Calculated properties

[PET-MAD-S 1.6 (machine-learned potential)] θ-TaN (P-6m2): mean atomic volume = 11 Å3/atom; vs experiment: volume 10.78 Å³/atom (diffraction)
[PBEsol] Y4SnSbSeS (No. 10): mean atomic volume = 25 Å3/atom
[PET-OMAD-S (machine-learned potential)] CsPbBr3 (Cmcm): mean atomic volume = 37 Å3/atom; vs experiment: CsPbBr3 (Pnma): volume 39.83 Å³/atom (diffraction)
[PBEsol] ThFe2Ge2 (No. 139): mean atomic volume = 16 Å3/atom
[r2SCAN] InAuAs2 (No. 12): mean atomic volume = 22 Å3/atom
[r2SCAN+D3(BJ)] Sn3S2SeTe3 (No. 146): mean atomic volume = 28 Å3/atom
[PBEsol] Ca3LaPt2Si2 (Pm): mean atomic volume = 24 Å3/atom
[MS-PBEl] CdSnAsP (No. 24): mean atomic volume = 27 Å3/atom
[r2SCAN] CaMg4Ge3 (No. 123): mean atomic volume = 22 Å3/atom
[HSE06] RaSr2F6 (No. 139): mean atomic volume = 18 Å3/atom
[PBEsol] TiAlBr5Cl (P1): mean atomic volume = 24 Å3/atom
[PBEsol] Cu2Sn2As2PSb (P1): mean atomic volume = 24 Å3/atom
[MACE-MPA-0 (machine-learned potential)] CaPt2AlGe (No. 129): mean atomic volume = 19 Å3/atom
[PBEsol] Zr3PtPd2Al3 (No. 189): mean atomic volume = 17 Å3/atom
[r2SCAN] HfPt2Cu (I4/mmm): mean atomic volume = 15 Å3/atom
[PET-OMat-S (machine-learned potential)] ordered FeGe4As1.5P2.5 (No. 1): mean atomic volume = 19 Å3/atom
[BLYP+D3(BJ)] AgAuB2O4 (No. 5) (remark: doubtful: it relaxed to a cell whose proportions differ from the given one's by over 8%): mean atomic volume = 13 Å3/atom
[MACE-MPA-0 (machine-learned potential)] NiZn2Al6 (No. 189): mean atomic volume = 15 Å3/atom
[MACE-MPA-0 (machine-learned potential)] Li2TaVS4 (No. 38): mean atomic volume = 16 Å3/atom
[PET-OMat-S (machine-learned potential)] K2MnCl4Br2 (No. 139): mean atomic volume = 29 Å3/atom
[PET-OMat-S (machine-learned potential)] Y2Rh2Zn (No. 15): mean atomic volume = 20 Å3/atom
[r2SCAN] TlCdInBr6 (No. 149): mean atomic volume = 35 Å3/atom
[PBEsol] VMo2CrN4 (No. 156): mean atomic volume = 9 Å3/atom
[HSE06] Mg2BN2Br (No. 15): mean atomic volume = 15 Å3/atom